When Cu3AsS4 (space group P-43m) (no spin) is calculated with HSE06, the average volume per atom is 25 Å^3/atom. When Cu3AsS4 (Pmn21) is measured, the volume is 18.46 Å³/atom (diffraction).
We ran r2SCAN on tetragonal Al2La3N3 (space group I4/mmm) and found that its average volume per atom is 18 Å^3/atom.
We ran HSE06 on tetragonal Bi4Ti3O12 (bismuth titanate) (space group I4/mmm) and found that its average volume per atom is 12 Å^3/atom. Experiment gives Bi4Ti3O12 (Fmmm) a volume of 12.97 Å³/atom (diffraction).
We ran r2SCAN on rhombohedral C2Nb3PbS2 (space group R-3m) and found that its average volume per atom is 16 Å^3/atom.
When Sc3V7C8 (space group I4/m) is calculated with r2SCAN, the average volume per atom is 11 Å^3/atom.
We ran r²SCAN+rVV10 on orthorhombic PoS (polonium monosulfide) (space group Cccm) and found that its average volume per atom is 29 Å^3/atom.
We ran r2SCAN on monoclinic C5Ti4V2 (space group C2/m) and found that its average volume per atom is 11 Å^3/atom.
We ran r2SCAN on monoclinic O6Pt3Sr (space group C2/m) and found that its average volume per atom is 15 Å^3/atom.
When triclinic Ca15O48Ru2Ti15 (space group P1) is calculated with r2SCAN, the average volume per atom is 11 Å^3/atom.
We ran r2SCAN on rhombohedral N15V14 (space group R-3m) and found that its average volume per atom is 8 Å^3/atom.
We ran r2SCAN on orthorhombic Mn2Ni2Sn3 (space group Pnma) and found that its average volume per atom is 17 Å^3/atom.
When orthorhombic C4Hf3U (space group Cmmm) is calculated with r2SCAN, the average volume per atom is 13 Å^3/atom.
When Ni5Zn3GaAs (space group R3m) is calculated with r²SCAN+rVV10, the average volume per atom is 12 Å^3/atom.
We ran r2SCAN on Ca8As2S5 (space group I4/mmm) and found that its average volume per atom is 26 Å^3/atom.
We ran r2SCAN on LiTa3N4 (space group P-3m1) and found that its average volume per atom is 10 Å^3/atom.
When HfTi3Si4O16 (space group P-4m2) is calculated with r2SCAN, the average volume per atom is 10 Å^3/atom.